Simulation summary

orthorhombic intermetallic Th3NbInSn4 in Cmcm, no. 63 by r²SCAN => magnetization M 0.00 Bohr magnetons per atom
hexagonal YAlSi (yttrium aluminum silicide) in P-62m, no. 189 by r²SCAN => volume 19.5 Å³ per atom [observed: YAlSi (Cmcm): volume = 19.57 Å³/atom (diffraction)]